First-principles data

At the HSE12 level, a sheet of CdI2-type CaI2 (P-3m1) (4 layers) shows a theoretical min. direct gap of 5.648 eV.
According to HSE06, HPN2(100) (P212121, no. 19) (7.0 Å thin film) has a theoretical min. direct gap of 3.079 eV.
According to HISS, CdZnSSe (Pmn21, no. 31) has a theoretical min. direct gap of 2.661 eV. Measurements on Cd0.5Zn0.5S0.5Se0.5 (wurtzite, P63mc) find a band gap of 2.45 eV (film, 300 K, optical transmission).
According to HSE06+D3, a nanosheet of LiInI4O12 (P-1, no. 2) (2 monolayers) has a theoretical min. direct gap of 4.806 eV. Experiment gives bulk LiInI4O12 (P-1) a band gap of 4.27 eV (optical diffuse reflectance).
At the r2SCAN+D3(BJ) level, a nanosheet of HgNO3I (Pnma, no. 62) (1-layer-thick film) shows a theoretical min. direct gap of 2.930 eV.
At the HSE06 level, SnGe4Si (I-4m2, no. 119) shows a theoretical min. direct gap of 0.647 eV.
At the HSE06 level, the (100) surface of Ag2CuPS4 (I-4) (11.1 Å film) shows a theoretical min. direct gap of 2.974 eV.
According to PBEsol, Cs2NiPo2 (Immm, no. 71) has a theoretical min. direct gap of 0.537 eV.